Calculated properties

LiGd2RuO6 (P21/c) by r2SCAN => volume 11.5 Å³ per atom
Mg2PbGeP4 (I-4) by r2SCAN => volume 24.2 Å³ per atom
Cu5Ge (R32) by r2SCAN => volume 12.0 Å³ per atom
Hf2W3Re2 (I4/mmm) by r2SCAN => volume 16.8 Å³ per atom
HfGeO4 (I41/a) by PBE0 => volume 10.3 Å³ per atom [expt.: volume 10.34 Å³/atom (diffraction)]
CaSn4Te5 (R-3m) by r2SCAN+rVV10 => volume 32.0 Å³ per atom
phoenicochroite (basic lead chromate) by r2SCAN0 => volume 16.1 Å³ per atom [expt.: volume 16.03 Å³/atom (diffraction)]
NaCl-type terbium monosulfide by r2SCAN => volume 21.2 Å³ per atom [expt.: volume 20.98 Å³/atom (diffraction)]
Y2CSe (R-3m) by rev-vdW-DF2 => volume 19.9 Å³ per atom
LiNb8O10 (I41/amd) by r2SCAN => volume 12.4 Å³ per atom
Ba2ZnSe3 (Pnma) by r2SCAN+rVV10 => volume 29.6 Å³ per atom
Sm3GaO6 (Cmc21) by r2SCAN+rVV10 => volume 14.1 Å³ per atom [expt.: volume 14.28 Å³/atom (diffraction)]
Ca2Pt8Si (Amm2) by r2SCAN => volume 18.1 Å³ per atom
TaMo2O6 (P42/mnm) by r2SCAN => volume 11.6 Å³ per atom
Ni2MnTe3 (P63/mmc) by r2SCAN+rVV10 => volume 20.2 Å³ per atom
Co(C6H6O2N4S)2(NO3)2 (P-1) by r2SCAN => volume 11.2 Å³ per atom [expt.: volume 11.17 Å³/atom (293 K, diffraction)]
Sr4CaO5 (C2/m) by r2SCAN0 => volume 16.3 Å³ per atom
GeTe2 (germanium ditelluride) (I-42d) by HSE06+D3 => volume 30.9 Å³ per atom
Zn2SiS4 (I-42m) by r2SCAN => volume 20.7 Å³ per atom
Ag3SbTe4 (C2/m) by r2SCAN+rVV10 => volume 26.2 Å³ per atom
BaWN3 (P21/c) by HSE06+D3 => volume 15.9 Å³ per atom
NaAcS2 (I41/amd) by r2SCAN => volume 27.8 Å³ per atom
MgSnP2 (I-42d) by r2SCAN+rVV10 => volume 24.8 Å³ per atom
GaPSe2S2 (C2) by r2SCAN+rVV10 => volume 24.0 Å³ per atom
Cr2Te3 (chromium(III) telluride) (P-31c) by r2SCAN => volume 25.7 Å³ per atom [expt.: volume 24.27 Å³/atom (diffraction)]
Sc5MgIn2 (Amm2) by r2SCAN => volume 22.9 Å³ per atom
Y2Ni4AlSi3 (P-4m2) by PBEsol => volume 14.8 Å³ per atom
Tm2Te3 (thulium(III) telluride) (Fddd) by r2SCAN => volume 33.8 Å³ per atom
Ni6GaSi (Fm-3m) by r2SCAN => volume 10.7 Å³ per atom
β-silver selenide by r2SCAN => volume 20.1 Å³ per atom [expt.: volume 19.80 Å³/atom (diffraction)]
GaMoO3 (C2/c) by r2SCAN+U => volume 13.0 Å³ per atom
Sm2Ir2Cu (Immm) by r2SCAN => volume 20.1 Å³ per atom